Within GGA-PBEsol, CHfMoN (No. 156) is found to have an elastic stiffness constant C<sub>13</sub> of 119.6 GPa, an elastic stiffness constant C<sub>33</sub> of 768.5 GPa, an elastic stiffness constant C<sub>44</sub> of 151.4 GPa, a Drude ħω_p (rms average over x, y and z) of 3.526 eV, a basal-plane Drude plasma energy ħω_p of 4.228 eV and a Drude plasma energy ħω_p along the c axis of 1.238 eV. rock-salt BaSe (No. 225) (pressure: 2 GPa) was studied in TPSS, where its calculated band gap equals 2.00 eV. In experiments on BaSe (Fm-3m) at ambient pressure, the band gap is 3.7 eV. Within DFT-LDA, B2 AlCo (No. 221) is found to have an elastic stiffness constant C<sub>44</sub> of 161.9 GPa, a Poisson's ratio (Hill) of 0.247, a longitudinal wave speed c<sub>L</sub> in a polycrystal of 7.561 km s⁻¹, a polycrystalline transverse sound velocity of 4.383 km s⁻¹ and a Debye temperature from elastic constants of 654.4 K. As measured, it has a Debye temperature of 630 K (calorimetric, adiabatic low-temperature calorimetry). SeZn (uniaxial [001] strain of -2%) was studied in GW (G0W0 from PBE), where its calculated band gap equals 2.32 eV. Measurements on unstrained SeZn (F-43m) find a band gap of 2.82 eV. α′-Ag3In (Pm-3m) was studied in GGA-PBEsol, where its a equals 4.140 Å, its mass density equals 10.26 g/cm³ and its mean nearest-neighbour distance equals 2.927 Å. In the lab, it shows a = 4.144 Å (diffraction). ordered W<sub>0.25</sub>Mo<sub>0.75</sub> (No. 123) (constrained to the NbMo<sub>3</sub> lattice) was studied in GGA-PBEsol, where its near-Fermi-level density of states (DOS, window half-width ≈ 0.2 eV) equals 0.579 states/eV per atom, its average Fermi velocity equals 5.938 10⁵ m/s, its Drude ħω_p (rms average over x, y and z) equals 8.002 eV, its basal-plane Drude plasma energy ħω_p equals 7.999 eV, its Drude plasma energy ħω_p along the c axis equals 8.007 eV and its product of resistivity and electron mean free path, averaged over directions equals 6.725 10⁻¹⁶ Ω m². B1 SSc was studied in SevenNet-0 (machine-learned potential), where its average volume per atom equals 17.8 A^3/atom. In the lab, it shows a volume of 17.23 Å³/atom (diffraction). As<sub>2</sub>CaZn<sub>2</sub> (No. 164) (pressure: 4 GPa) was studied in WC (remark: doubtful), where its conduction-band effective mass equals 0.29 m_e. Pd was studied in PW91 (remark: doubtful), where its near-Fermi-level density of states (DOS, window half-width ≈ 0.4 eV) equals 1.593 states/eV per atom. NaCl-type LaS was studied in PET-MAD-S 1.6 (machine-learned potential), where its average volume per atom equals 25.6 A^3/atom. As measured, it has a volume of 24.24 Å³/atom (diffraction). Within MACE-MPA-0 (machine-learned potential), La<sub>3</sub>NSc (No. 221) is found to have a longitudinal wave speed c<sub>L</sub> in a polycrystal of 3.946 km s⁻¹, a polycrystalline transverse sound velocity of 2.287 km s⁻¹ and a Debye temperature from elastic constants of 250.2 K. Cs2SnBr2Cl4 (I4/mmm) was studied in r²SCAN, where its average volume per atom equals 33.5 A^3/atom. Within GGA-PBE, wurtzite CdS (No. 186) (pressure: 2 GPa) is found to have an average volume per atom of 25.6 A^3/atom. When CdS (P63mc) at ambient pressure is measured, the volume is 25.12 Å³/atom (diffraction). N<sub>2</sub>Sr<sub>2</sub>Zn (No. 139) was studied in rev-vdW-DF2, where its heat of formation equals -0.74 eV atom⁻¹. AlGaN2 (R-3m) was studied in r²SCAN (remark: doubtful), where its hole conductivity effective mass (directional harmonic mean) equals 0.829 m_e. Within GGA-PBE, rock-salt MgS (No. 225) is found to have a calculated minimum vertical band gap of 3.734 eV. alpha-B<sub>2</sub>Mo was studied in GGA-PBEsol, where its minimum optical phonon frequency ω<sub>min</sub> at the Γ point (imaginary modes negative) equals 297.2 cm^-1. Within r²SCAN, WC-type MoP is found to have an average volume per atom of 14.4 A^3/atom. Measurements on it find a volume of 14.35 Å³/atom (diffraction). Within r²SCAN, AlCNb (No. 129) is found to have an a of 3.163 Å, a lattice parameter c of 7.843 Å, a mass density of 5.584 g/cm³ and a mean nearest-neighbour distance of 2.063 Å. Within PW91, IrRhCu6 (P-6m2) is found to have an average volume per atom of 12.6 A^3/atom. OV (No. 221) (constrained to the NbO lattice) was studied in GGA-PBEsol, where its near-Fermi-level density of states (DOS, window half-width ≈ 0.2 eV) equals 0.780 states/eV per atom, its spin polarisation near the Fermi level equals 25.09 % and its largest atomic spin magnetic moment equals 0.181 μB. half-Heusler LiPZn (uniaxial [001] strain of -1%) was studied in GGA-PBEsol, where its mass density equals 3.756 g/cm³, its mean nearest-neighbour distance equals 2.457 Å, its minimum distance from Zn to its nearest neighbors equals 2.457 Å, its longest Zn–X distance (X = first-shell neighbor) equals 2.457 Å and its ⟨ε<sub>⊥</sub>⟩ equals 0.225 %. La<sub>3</sub>LuS<sub>4</sub> (No. 221) was studied in r2SCAN+rVV10, where its average volume per atom equals 23.8 A^3/atom. Within GGA-PBEsol, half-Heusler LuPtSb (F-43m) is found to have a mass density of 12.15 g/cm³, a mean nearest-neighbour distance of 2.795 Å, an a of 6.454 Å and an avg. NN distance at the Lu site (4 neighbors) of 2.795 Å. Experimentally, it has a = 6.468 Å (powder XRD). Co<sub>6</sub>TiW (No. 187) was studied in GGA-PBEsol, where its elastic stiffness constant C<sub>33</sub> equals 539.7 GPa, its elastic stiffness constant C<sub>44</sub> equals 127.4 GPa, its Poisson's ratio (Hill) equals 0.278, its longitudinal wave speed c<sub>L</sub> in a polycrystal equals 6.543 km s⁻¹, its polycrystalline transverse sound velocity equals 3.628 km s⁻¹ and its Debye temperature from elastic constants equals 540.1 K. Within GGA-PBEsol, Ti (P6/mmm) is found to have an average volume per atom of 16.5 A^3/atom. When Ti (P63/mmc) is measured, the volume is 17.66 Å³/atom (diffraction). GaTi<sub>2</sub> (No. 194) was studied in vdW-DF-C09, where its average volume per atom equals 15.8 A^3/atom. When it is measured, the volume is 16.15 Å³/atom (diffraction). Ga2PN (P3m1) was studied in GGA-PBEsol, where its mass density equals 4.934 g/cm³, its mean nearest-neighbour distance equals 2.064 Å, its a equals 3.503 Å, its lattice parameter c equals 5.840 Å and its avg. NN distance at the N site (4 neighbors) equals 2.059 Å. Within GGA-PBEsol, KF (Fm-3m) (remark: without LO-TO splitting) is found to have a highest phonon wavenumber at q = 0 (without LO–TO splitting) of 184 cm^-1. When it is measured, the highest zone-centre phonon is 185.8 cm⁻¹. AlBN<sub>2</sub> (No. 156) ((10-10) in-plane biaxial strain of -2.4%) was studied in GGA-PBEsol, where its lattice parameter c equals 4.557 Å, its mass density equals 3.421 g/cm³, its mean nearest-neighbour distance equals 1.614 Å, its minimum distance from N to its nearest neighbors equals 1.497 Å, its longest N–X distance (X = first-shell neighbor) equals 1.855 Å and its perpendicular strain ε<sub>⊥</sub> along the (10-10) normal equals 2.017 %. Within GLLB-SC, fluorite CaF<sub>2</sub> (+2% biaxial strain in (111), no Poisson relaxation) is found to have a hole conductivity effective mass (directional harmonic mean) of 1.366 m_e. Within GGA-PBEsol, NiAs-type CuSn (pressure: 2 GPa) (remark: without LO-TO splitting) is found to have a highest phonon wavenumber at q = 0 (without LO–TO splitting) of 248 cm^-1.